Simulation summary

1. Sc2GaN3 (P-3m1): PBE c33 409.7 GPa, c44 86.00 GPa, Poisson's ratio (Voigt–Reuss–Hill average) 0.280, longitudinal wave velocity of the polycrystalline aggregate 8.149 km s⁻¹, polycrystalline shear wave velocity 4.507 km s⁻¹, Debye temperature derived from elastic moduli 674.5 K
2. ScZn2Te3H (P-6m2), on the lattice of ScZn2Te3F: r²SCAN mean density of states in a window of roughly ±0.2 eV centred on EF 0.095 states/eV per atom
3. YGaAl2N4 (P3m1), -3% uniaxial strain along [0001], other dimensions held: GW (G0W0 from PBE) calculated energy gap 3.1 eV
4. TiMoN2 (P-6m2): PBEsol mean density of states in a window of roughly ±0.2 eV centred on EF 0.341 states/eV per atom, mean Fermi velocity ⟨vF⟩ 2.095 10⁵ m/s, isotropic shear modulus μ (Hill approximation) 228.1 GPa, Hill-averaged Young's modulus 557.0 GPa, c11 615.8 GPa, c12 206.2 GPa
5. 2H-SnS2, -3% uniaxial strain along [11-20]: PBE+rVV10L V/N 23 Å³/atom
6. Sr2Au3Sb3O8 (R32): WC mean density of states in a window of roughly ±0.4 eV centred on EF 0.361 states/eV per atom
7. Hg3Se2Te (P3m1): Stillinger-Weber (force field) c44 15.30 GPa, Poisson's ratio (Voigt–Reuss–Hill average) 0.344, longitudinal wave velocity of the polycrystalline aggregate 2.909 km s⁻¹, polycrystalline shear wave velocity 1.418 km s⁻¹, Debye temperature derived from elastic moduli 152.8 K
8. diamond (C): PET-OMAD-S (machine-learned potential) Vickers hardness HV from an empirical formula 71.13 GPa, longitudinal wave velocity of the polycrystalline aggregate 17.21 km s⁻¹, polycrystalline shear wave velocity 11.51 km s⁻¹, Debye temperature derived from elastic moduli 2108 K; vs expt.: Knoop hardness 7000 kgf/mm² (diamond, 298 K), longitudinal speed of sound 17.5 km/s (diamond), transverse speed of sound 12.31 km/s (cubic, 298 K, quasi-isotropic), Debye temperature 1850 K (diamond)
9. NaAu4Sb2 (R-3m), on the lattice of NaPt4Sb2: r²SCAN mean nearest-neighbor separation 2.743 Å, first-shell ⟨d⟩ at the Au site 2.864 Å
10. Ba2AgSb (Fm-3m), -0.5% biaxial strain in the (110) plane: PBE+D3(BJ) V/N 35 Å³/atom
11. Ge2COS (Cc), -1.5% biaxial strain in the (001) plane: PBE V/N 18 Å³/atom
12. GeSi2 (I-4m2), +1% uniaxial strain along [001]: PET-OMAD-S (machine-learned potential) lowest zone-center optical phonon frequency (negative if imaginary) 94.91 cm^-1
13. wurtzite GaAs (P6_3mc): PBEsol V/N 23 Å³/atom; vs expt.: GaAs (F-43m): volume 22.59 Å³/atom (diffraction)
14. Cs2NaInF6 (Fm-3m): PBE V/N 19 Å³/atom; vs expt.: volume 17.65 Å³/atom (diffraction)
15. TaWS2Se2, two-dimensional crystal, +1.6% uniaxial strain in its plane, at right angles to a shortest lattice vector: PET-OMat-S (machine-learned potential) strain-induced change in total energy 2.086 meV atom⁻¹, in-plane uniaxial stress (+ tensile, − compressive) 1.313 N/m
16. orthorhombic MgGeN2 (Pna21): PBE+D3 V/N 12 Å³/atom